DFT results

With Boltzmann equation in r²SCAN, we obtain for NiBiPb6TlSi6O21 (space group R32, no. 155) (remark: without scattering by spins) a ratio of κ_L in the most conductive direction to that in the least conductive at 300 K (Boltzmann transport, r²SCAN) of 1.40, a lattice contribution to the thermal conductivity along the least conducting axis at 300 K, calculated by solving the BTE with the r²SCAN functional of 0.61 W m-1 K-1 and a r2SCAN BTE lattice thermal conductivity at 300 K, averaged over x, y and z of 0.69 W m-1 K-1.
Calculations on InKSb3P (space group Pnma, no. 62) with Boltzmann equation in r²SCAN (remark: without scattering by electrons) yield a ratio of κ_L in the most conductive direction to that in the least conductive at 300 K (Boltzmann transport, r²SCAN) of 5.37, a lattice contribution to the thermal conductivity along the least conducting axis at 300 K, calculated by solving the BTE with the r²SCAN functional of 0.54 W m-1 K-1 and a r2SCAN BTE lattice thermal conductivity at 300 K, averaged over x, y and z of 1.39 W m-1 K-1.
With Boltzmann equation in r²SCAN+rVV10, we obtain for Ba9Cd4Sb8Te (space group Imm2) a ratio of κ_L in the most conductive direction to that in the least conductive at 300 K (Boltzmann transport, r²SCAN) of 1.98, a lattice contribution to the thermal conductivity along the least conducting axis at 300 K, calculated by solving the BTE with the r²SCAN functional of 0.62 W m-1 K-1, a mean fractional phonon linewidth ⟨Γ/ω⟩ at T = 300 K from vdW-corrected r²SCAN of 2.9 % and a r2SCAN BTE lattice thermal conductivity at 300 K, averaged over x, y and z of 0.89 W m-1 K-1.
Calculations on ZnCo2Se4 (space group C2/m) with Boltzmann equation in r²SCAN+rVV10 (remark: without scattering by electrons) yield a ratio of κ_L in the most conductive direction to that in the least conductive at 300 K (Boltzmann transport, r²SCAN) of 2.93, a lattice contribution to the thermal conductivity along the least conducting axis at 300 K, calculated by solving the BTE with the r²SCAN functional of 1.03 W m-1 K-1 and a r2SCAN BTE lattice thermal conductivity at 300 K, averaged over x, y and z of 2.06 W m-1 K-1.
Calculations on ordered CdSnSb1.5P0.5 (space group C2, no. 5) with Boltzmann equation in r²SCAN+rVV10 (remark: without scattering by electrons) yield a ratio of κ_L in the most conductive direction to that in the least conductive at 300 K (Boltzmann transport, r²SCAN) of 1.04, a lattice contribution to the thermal conductivity along the least conducting axis at 300 K, calculated by solving the BTE with the r²SCAN functional of 4.32 W m-1 K-1 and a r2SCAN BTE lattice thermal conductivity at 300 K, averaged over x, y and z of 4.39 W m-1 K-1.
Calculations on W7MoTe16 (space group Pm) with Boltzmann equation in r²SCAN+rVV10 (remark: without scattering by electrons; metallic, and in good metals electrons carry most of the heat; the lattice part leaves out scattering by electrons, so may be too high) yield a ratio of κ_L in the most conductive direction to that in the least conductive at 300 K (Boltzmann transport, r²SCAN) of 16.56, a lattice contribution to the thermal conductivity along the least conducting axis at 300 K, calculated by solving the BTE with the r²SCAN functional of 0.86 W m-1 K-1 and a r2SCAN BTE lattice thermal conductivity at 300 K, averaged over x, y and z of 8.82 W m-1 K-1.
With Boltzmann equation in r²SCAN, we obtain for GaZnGeN3 (space group Pna2_1, no. 33) a ratio of κ_L in the most conductive direction to that in the least conductive at 300 K (Boltzmann transport, r²SCAN) of 1.29, a lattice contribution to the thermal conductivity along the least conducting axis at 300 K, calculated by solving the BTE with the r²SCAN functional of 60.44 W m-1 K-1, a mean relative phonon linewidth at 300 K (BTE, r2SCAN) of 0.52 % and a mean phonon thermal conductivity at 300 K calculated with the r2SCAN functional of 69.1 W m-1 K-1.
Calculations on VSe (space group P63/mmc) with Boltzmann equation in r²SCAN (remark: without scattering by spins) yield a ratio of κ_L in the most conductive direction to that in the least conductive at 300 K (Boltzmann transport, r²SCAN) of 1.56, a lattice contribution to the thermal conductivity along the least conducting axis at 300 K, calculated by solving the BTE with the r²SCAN functional of 15.30 W m-1 K-1 and a r2SCAN BTE lattice thermal conductivity at 300 K, averaged over x, y and z of 18.17 W m-1 K-1.
With Boltzmann equation in r²SCAN, we obtain for YWB4 (space group Pbam) (remark: without scattering by electrons; metallic, and in good metals electrons carry most of the heat; the lattice part leaves out scattering by electrons, so may be too high) a ratio of κ_L in the most conductive direction to that in the least conductive at 300 K (Boltzmann transport, r²SCAN) of 1.88, a lattice contribution to the thermal conductivity along the least conducting axis at 300 K, calculated by solving the BTE with the r²SCAN functional of 27.79 W m-1 K-1 and a mean phonon thermal conductivity at 300 K calculated with the r2SCAN functional of 39.4 W m-1 K-1.
Calculations on patronite VS4 (space group C2/c) with Boltzmann equation in r²SCAN+rVV10 (remark: without scattering by spins) yield a ratio of κ_L in the most conductive direction to that in the least conductive at 300 K (Boltzmann transport, r²SCAN) of 17.79, a lattice contribution to the thermal conductivity along the least conducting axis at 300 K, calculated by solving the BTE with the r²SCAN functional of 1.04 W m-1 K-1 and an average κ_lat (r2SCAN+vdW, 300 K) of 6.9 W m-1 K-1.
With Boltzmann equation in r²SCAN, we obtain for Rh3Ga3InAu7O14 (space group P-3, no. 147) a ratio of κ_L in the most conductive direction to that in the least conductive at 300 K (Boltzmann transport, r²SCAN) of 1.58, a lattice contribution to the thermal conductivity along the least conducting axis at 300 K, calculated by solving the BTE with the r²SCAN functional of 11.02 W m-1 K-1, a mean relative phonon linewidth at 300 K (BTE, r2SCAN) of 1.15 %, a r2SCAN BTE lattice thermal conductivity at 300 K, averaged over x, y and z of 13.16 W m-1 K-1 and an average lattice thermal conductivity at 300 K for a grain size of 50 nm (r2SCAN) of 5.5 W m-1 K-1.
Calculations on Al2ZnGeSb4 (space group P222_1, no. 17) with Boltzmann equation in r²SCAN+rVV10 yield a ratio of κ_L in the most conductive direction to that in the least conductive at 300 K (Boltzmann transport, r²SCAN) of 1.17, a lattice contribution to the thermal conductivity along the least conducting axis at 300 K, calculated by solving the BTE with the r²SCAN functional of 20.76 W m-1 K-1, a mean relative phonon linewidth at 300 K (BTE, r2SCAN) of 0.48 % and an average κ_lat (r2SCAN+vdW, 300 K) of 22.5 W m-1 K-1.
With Boltzmann equation in r²SCAN, we obtain for V2CoSe4 (space group C2/m, no. 12) (remark: without scattering by spins) a ratio of κ_L in the most conductive direction to that in the least conductive at 300 K (Boltzmann transport, r²SCAN) of 1.58, a lattice contribution to the thermal conductivity along the least conducting axis at 300 K, calculated by solving the BTE with the r²SCAN functional of 2.70 W m-1 K-1 and a r2SCAN BTE lattice thermal conductivity at 300 K, averaged over x, y and z of 3.64 W m-1 K-1.
Calculations on Ru2TiGe (space group P63/mmc) with Boltzmann equation in r²SCAN (remark: without scattering by electrons; metallic, and in good metals electrons carry most of the heat; the lattice part leaves out scattering by electrons, so may be too high) yield a ratio of κ_L in the most conductive direction to that in the least conductive at 300 K (Boltzmann transport, r²SCAN) of 1.26, a lattice contribution to the thermal conductivity along the least conducting axis at 300 K, calculated by solving the BTE with the r²SCAN functional of 2.23 W m-1 K-1 and a mean phonon thermal conductivity at 300 K calculated with the r2SCAN functional of 2.4 W m-1 K-1. Experimentally, Ru2TiGe (Fm-3m) has a thermal conductivity of 11.2 W/(m K) (polycrystal, 300 K, less the electrons' part, PPMS thermal transport).
Calculations on Ag7CuMg8Sb8 (space group F-43m, no. 216) with Boltzmann equation in r²SCAN+rVV10 (remark: without scattering by electrons; metallic, and in good metals electrons carry most of the heat; the lattice part leaves out scattering by electrons, so may be too high) yield a ratio of κ_L in the most conductive direction to that in the least conductive at 300 K (Boltzmann transport, r²SCAN) of 1.00, a lattice contribution to the thermal conductivity along the least conducting axis at 300 K, calculated by solving the BTE with the r²SCAN functional of 2.53 W m-1 K-1 and a r2SCAN BTE lattice thermal conductivity at 300 K, averaged over x, y and z of 2.53 W m-1 K-1.
Calculations on WMoTe2S2 (space group Pmn21) with Boltzmann equation in r²SCAN+rVV10 (remark: without scattering by electrons) yield a ratio of κ_L in the most conductive direction to that in the least conductive at 300 K (Boltzmann transport, r²SCAN) of 8.47, a vdW-corrected r2SCAN phonon thermal conductivity κ_ph in the direction of poorest heat conduction at 300 K of 2.10 W m-1 K-1 and a r2SCAN BTE lattice thermal conductivity at 300 K, averaged over x, y and z of 11.55 W m-1 K-1.
Calculations on ordered Cd0.5Zn0.5Sb0.5As0.5 (space group P2_1/c, no. 14) with Boltzmann equation in r²SCAN (remark: without scattering by electrons) yield a ratio of κ_L in the most conductive direction to that in the least conductive at 300 K (Boltzmann transport, r²SCAN) of 1.43, a lattice contribution to the thermal conductivity along the least conducting axis at 300 K, calculated by solving the BTE with the r²SCAN functional of 1.02 W m-1 K-1 and a r2SCAN BTE lattice thermal conductivity at 300 K, averaged over x, y and z of 1.29 W m-1 K-1.
With Boltzmann equation in r²SCAN, we obtain for CdMg5S6 (space group C2/m, no. 12) a ratio of κ_L in the most conductive direction to that in the least conductive at 300 K (Boltzmann transport, r²SCAN) of 1.16, a lattice contribution to the thermal conductivity along the least conducting axis at 300 K, calculated by solving the BTE with the r²SCAN functional of 4.18 W m-1 K-1, a mean relative phonon linewidth at 300 K (BTE, r2SCAN) of 2.38 % and a mean phonon thermal conductivity at 300 K calculated with the r2SCAN functional of 4.4 W m-1 K-1.
Calculations on SnBaGeSbAs (space group Pmm2, no. 25) with Boltzmann equation in r²SCAN (remark: without scattering by electrons) yield a ratio of κ_L in the most conductive direction to that in the least conductive at 300 K (Boltzmann transport, r²SCAN) of 1.38, a lattice contribution to the thermal conductivity along the least conducting axis at 300 K, calculated by solving the BTE with the r²SCAN functional of 0.54 W m-1 K-1 and a r2SCAN BTE lattice thermal conductivity at 300 K, averaged over x, y and z of 0.65 W m-1 K-1.
With Boltzmann equation in r²SCAN, we obtain for GdLuO3 (space group C2) (remark: without scattering by spins) a ratio of κ_L in the most conductive direction to that in the least conductive at 300 K (Boltzmann transport, r²SCAN) of 1.10, a lattice contribution to the thermal conductivity along the least conducting axis at 300 K, calculated by solving the BTE with the r²SCAN functional of 9.38 W m-1 K-1 and a mean phonon thermal conductivity at 300 K calculated with the r2SCAN functional of 9.7 W m-1 K-1.
Calculations on ZnCuLuAs2 (space group P2/m, no. 10) with Boltzmann equation in r²SCAN (remark: without scattering by electrons) yield a ratio of κ_L in the most conductive direction to that in the least conductive at 300 K (Boltzmann transport, r²SCAN) of 1.72, a lattice contribution to the thermal conductivity along the least conducting axis at 300 K, calculated by solving the BTE with the r²SCAN functional of 1.75 W m-1 K-1 and a r2SCAN BTE lattice thermal conductivity at 300 K, averaged over x, y and z of 2.59 W m-1 K-1.
Calculations on ThIrSb (space group Pnma) with Boltzmann equation in r²SCAN (remark: without scattering by electrons; metallic, and in good metals electrons carry most of the heat; the lattice part leaves out scattering by electrons, so may be too high) yield a ratio of κ_L in the most conductive direction to that in the least conductive at 300 K (Boltzmann transport, r²SCAN) of 1.56, a lattice contribution to the thermal conductivity along the least conducting axis at 300 K, calculated by solving the BTE with the r²SCAN functional of 1.21 W m-1 K-1 and a r2SCAN BTE lattice thermal conductivity at 300 K, averaged over x, y and z of 1.53 W m-1 K-1.